DFT results

Compound & Symmetry & System & Method & Remark & Theoretical band-gap energy [eV] & lab value \\
\hline
HgZn2SSe2 & Imm2 & - & DFT-PBEsol & - & 0.4 & - \\
BaCaGe4Se10 & P1, No. 1 & - & DFT-r2SCAN & - & 0.7 & - \\
Cu2CdPbS4 & I-42m, No. 121 & on the lattice of Cu2CdGeS4 & HISS+SOC & - & 0.6 & - \\
Ba3S2Se & P-3m1 & - & DFT-HSE06 & - & 3.0 & - \\
Mo3WO12 & Cm, No. 8 & -1.2% biaxial strain in the (001) plane & DFT-HSE06 & - & 2.1 & - \\
AlInWO6 & P312, No. 149 & +1% biaxial strain in the (10-10) plane & r2SCAN+D3(BJ) & - & 2.7 & - \\
NaAgZnSiTe4 & I-4, No. 82 & - & rSCAN & - & 1.6 & - \\
1T-hafnium disulfide & P-3m1, No. 164 & at 4.5 GPa & HSE06+D3(BJ) & - & 1.3 & HfS2 (P-3m1) at ambient pressure: band gap 1.9 eV \\
CaBiS2Br & C2/m, No. 12 & - & DD-RSH-CAM & - & 3.1 & - \\
ZnHgTe2 & P3m1, No. 156 & +3% biaxial strain in the (11-20) plane, other dimensions held & optB86b-vdW+U & - & 0.0 & - \\
SnCuS2 & Pmna, No. 53 & - & DFT (LDA) & - & 0.0 & - \\
Ag2Te & Cmcm & - & GW (G₀W₀@r2SCAN) & - & 0.6 & Ag2Te (P21/c): band gap 0.05 eV \\
Cd3HgS3Se & P3m1, No. 156 & - & HSE12 & - & 1.6 & - \\
Ir2TiAl4 & R-3m & - & DFT-PBEsol & - & 0.0 & - \\
Rb2AgAuSe2 & P-6m2, No. 187 & - & AM05 & - & 0.0 & - \\
Hf3ZrN3 & R3m & - & optB88-vdW & - & 0.0 & - \\
Rb2LuScS4 & P-3m1, No. 164 & - & DFT-HSE06 & - & 3.0 & - \\
Be2GeTiP4 & I-4, No. 82 & - & LAK & - & 1.1 & - \\
Tl2Ga2SSe3 & R3m, No. 160 & - & DFT-r2SCAN & - & 0.4 & - \\
AgCaAsS4 & I-4, No. 82 & - & evGW0@r2SCAN & - & 3.3 & - \\
full-Heusler TaFe2Al & - & +2.4% biaxial strain in the (110) plane & DFT-PBEsol & doubtful: the gap is so narrow that the bands may be crossed or inverted & 0.0 & - \\
HfZrCu & P4/mmm & on the lattice of HfTiCu & HSE12+SOC & - & 0.0 & - \\
Sn2TaS3Te3 & P3m1 & - & DFT-HSE06 & - & 0.0 & - \\
wurtzite-kesterite copper zinc silicon sulfide & - & +1.5% biaxial strain in the (001) plane & ωB97X & - & 7.8 & unstrained Cu2ZnSiS4 (orthorhombic, wurtzite-derived, Pmn21): band gap 3.04 eV \\